DFT results

crystal; symmetry; system; method; remark; V/N [Å³/atom]; expt.
GaBiIn2S6; Cm; -; PBEsol+D3(BJ); -; 22.4; -
H5NCl2; Imm2; at 8 GPa; r²SCAN+D3(BJ); -; 10.5; -
MoPAs; Cmc21; -; r2SCAN; -; 15.8; -
Cs2SiCl5Br; I4mm; -; PET-OMat-S+D3(BJ) (machine-learned potential); -; 30.4; -
Mg4Bi6O13; Amm2; -; PBEsol; -; 15.3; -
Co4NiPd3Si4; I-42m; -; HSE12; doubtful; 13.8; -
Y2MnRe3Al4C2; Fmmm; -; PBEsol; -; 15.3; -
Ba3Zn2As4; C2/m; -; HSE06; -; 28.2; volume 28.08 Å³/atom (296 K, diffraction)
CsRb2Na3Bi2; R-3m; -; PBEsol+D3(BJ); -; 39.9; -
AlBP2; R3m; at 6 GPa; WC; -; 15.1; -
CuAsTe; P-3m1; -; optB86b-vdW; -; 25.3; -
ScFeCo2C; P4/mmm; -; PBEsol; -; 10.7; -
LiO2Cl; Cmcm; at 1 GPa; LDA; -; 12.0; LiO2Cl (P42/ncm) at ambient pressure: volume 14.35 Å³/atom (293 K, diffraction)
LuSH; P6_3/mmc; -; r2SCAN; -; 14.1; -
Au3Ag; Pmm2; at 3 GPa; vdW-DF-cx; -; 16.7; -
Cd2Hg2SeS2Te; Pm; -; N12; -; 28.5; -
CsKTl2O2; Cm; -; MACE-MPA-0 (machine-learned potential); -; 27.5; -
ScHBr2; P63/mmc; -; vdW-DF-C09; -; 18.7; -
AlB2As3; P3m1; -; PET-MAD-S 1.6 (machine-learned potential); -; 16.6; -
HfZrMoZn; P4mm; -; SevenNet-0 (machine-learned potential); -; 19.0; -
rocksalt GaTe; Fm-3m; +1.5% biaxial strain in the (001) plane; PBEsol; -; 24.8; unstrained GaTe (C2/m): volume 29.94 Å³/atom (diffraction)
KLaCs2I6; R3; -; PET-OMAD-S+D3(BJ) (machine-learned potential); doubtful: it relaxed to a cell whose proportions differ from the given one's by over 8%; 45.0; -
VS; Pnma; -; MS-PBEl; -; 13.5; volume 14.11 Å³/atom (diffraction)
L10 AuCu; P4/mmm; -0.8% uniaxial strain along [001]; N12; -; 14.5; unstrained AuCu (P4/mmm): volume 14.39 Å³/atom (diffraction)
Mg4LaSi3; P4/mmm; -; r²SCAN+SOC; -; 21.4; -
Mg3ZnO4; P3m1; -; PBEsol; -; 11.9; -
InGa3As3N; Pm; +3.6% uniaxial strain along [001]; HSE06; -; 21.1; -
BiSF; P3m1; -; SevenNet-l3i5+D3(BJ) (machine-learned potential); -; 20.1; -
PbO; Pnma; -; rev-vdW-DF2; -; 18.6; PbO (P4/nmm): volume 19.64 Å³/atom (diffraction)
MgInSc2Ni; Cmcm; -; PBEsol; -; 19.3; -
NiPd4Bi; C2/m; -; BEEF-vdW; -; 16.6; -
cubic double perovskite Pb2InNbO6; -; -; HISS; -; 13.5; -